Calculated properties

Task: estimate the DFT-PBE result for Nb2HfCN2 [I4/mmm].
Answer: calculated band gap 0.0 eV

Task: estimate the DFT-PBEsol result for KLiSe [P4/nmm] (keeping the KLiTe lattice).
Answer: lowest optical phonon at the zone centre (negative if imaginary) 62.98 cm⁻¹

Task: estimate the DFT-PBE result for TiTaC2 [I41/amd].
Answer: calculated band gap 0.0 eV

Task: estimate the rSCAN result for wurtzite GaP [P63mc].
Answer: volume 21 Å³ per atom
Experimentally, GaP (F-43m) has a volume of 20.24 Å³/atom (diffraction).

Q: What does DFT-r2SCAN give for NiCuAl3 [P3m1]?
A: The energy of formation is -0.5 eV per atom.

Task: estimate the PBEsol on HSE06 bands + SOC result for 2H-SiC [P63mc] (biaxially strained by +1.6% in the (11-20) plane).
Answer: electron mobility at 300 K (mean over directions) 1554 cm²/(V s), electron mobility at 300 K (in the strained plane, on average) 1708 cm²/(V s), electron mobility at 300 K (normal to the strained plane) 1248 cm²/(V s), hole mobility at 300 K (mean over directions) 321.8 cm²/(V s), hole mobility at 300 K (in the strained plane, on average) 139.8 cm²/(V s) and hole mobility at 300 K (normal to the strained plane) 685.8 cm²/(V s)
In experiments on SiC (4H, P63mc), the hole mobility is 0.012 m²/(V s) (300 K, undoped). In experiments on unstrained SiC (α), the electron mobility is 400 cm²/(V s) (300 K, pure material).

Q: What does DFT-r2SCAN give for B2 RuAl [Pm-3m] (-3% biaxial strain in the (001) plane)?
A: The density of states within about 0.2 eV of the Fermi level is 0.699 states/eV per atom, the mean Fermi velocity is 6.080 10⁵ m/s, the Drude plasma energy (mean over directions) is 8.245 eV, the Drude plasma energy (in the basal plane) is 8.229 eV, the Drude plasma energy (along c) is 8.277 eV and the resistivity times mean free path, ρλ (mean over directions) is 5.459 10⁻¹⁶ Ω m².

Q: What does DFT-PBEsol give for A15 Mo3Ga [Pm-3n] (keeping the Mo3Al lattice)?
A: The electron-phonon coupling constant λ is 0.425 and the electrons' mean free path at 300 K is 5.717 nm.

Task: estimate the DFT-r2SCAN result for TaNbC [P3m1].
Answer: density of states within about 0.2 eV of the Fermi level 0.244 states/eV per atom, mean Fermi velocity 4.150 10⁵ m/s, Drude plasma energy (mean over directions) 3.356 eV, Drude plasma energy (in the basal plane) 3.237 eV, Drude plasma energy (along c) 3.583 eV and resistivity times mean free path, ρλ (mean over directions) 24.39 10⁻¹⁶ Ω m²

Task: estimate the DFT-r2SCAN result for CaF2-type PtAl2 (+4.5% biaxial strain in (110), no Poisson relaxation) (remark: doubtful).
Answer: energy relative to the unstrained cell 60.64 meV/atom

Task: estimate the DFT-r2SCAN result for InYNAs [P3m1].
Answer: calculated smallest direct gap 1.274 eV

Q: What does DFT-PBEsol give for calcite-type CdCO3?
A: The elastic constant C13 is 78.92 GPa, the elastic constant C33 is 101.7 GPa, the elastic constant C44 is 34.93 GPa, the Poisson's ratio (Hill average) is 0.347, the longitudinal speed of sound in a polycrystal is 5.485 km/s and the transverse speed of sound in a polycrystal is 2.652 km/s.

Task: estimate the PET-OMAD-S (machine-learned potential) result for BeZnS2 [P-4m2].
Answer: shear modulus (Hill average) 45.90 GPa, Young's modulus (Hill average) 116.5 GPa, highest zone-centre vibration of the computed cell 570.0 cm⁻¹, energy of mixing from ZnS and BeS in the F-43m structure 26.03 meV/atom, Poisson's ratio (Hill average) 0.269 and longitudinal speed of sound in a polycrystal 6.472 km/s

Q: What does DFT-PBEsol give for LaOs2Si2 [I4/mmm] (keeping the LaCo2Si2 lattice)?
A: The calculated band gap is 0.0 eV.

Task: estimate the DFT-r2SCAN result for AlB2-type YB2 [P6/mmm] (biaxially strained by -0.75% in the (10-10) plane).
Answer: volume 12 Å³ per atom
In experiments on unstrained YB2 (P6/mmm), the volume is 11.98 Å³/atom (diffraction).

Q: What does optB88-vdW give for Ba2N [R-3m]?
A: The lowest optical phonon at the zone centre (negative if imaginary) is 65.67 cm⁻¹.

Q: What does AM05 give for Nb3VN4 [P-6m2]?
A: The volume is 10 Å³ per atom.

Task: estimate the DFT (LDA) result for NaTaN2 [R-3m].
Answer: mean electron mass 0.60 electron masses

Q: What does DFT-PBE give for Nb2MoRu [P4/mmm]?
A: The density of states within about 0.2 eV of the Fermi level is 0.469 states/eV per atom and the mean Fermi velocity is 3.836 10⁵ m/s.

Task: estimate the PBE0 result for RbN3 [P4/mmm] (P = 12 GPa).
Answer: calculated band gap 5.7 eV

Task: estimate the DFT-PBEsol result for Hf2CP [R3m] (remark: without LO-TO splitting).
Answer: top optical phonon 586 cm⁻¹

Q: What does DFT-PBEsol give for hcp Cd?
A: The volume is 21 Å³ per atom.
Measurements on it find a volume of 21.59 Å³/atom (diffraction).

Q: What does DFT-PBE give for Bi2O2Se [I4/mmm] (+1.5% biaxial strain in the (001) plane)?
A: The mean electron mass is 0.16 electron masses.
Measurements on unstrained Bi2O2Se (body-centred tetragonal, I4/mmm) find an electron mass of 0.14 m_e (single crystal, in the basal plane, 10 K, ARPES).

Task: estimate the DFT-PBEsol result for Na4H3F [Pm-3m].
Answer: hole mass (harmonic mean over directions) 1.407 m_e, shear modulus (Hill average) 22.53 GPa, Young's modulus (Hill average) 53.90 GPa, highest zone-centre vibration of the computed cell 841.9 cm⁻¹, energy of mixing from NaF and NaH in the Fm-3m structure 6.944 meV/atom and Poisson's ratio (Hill average) 0.196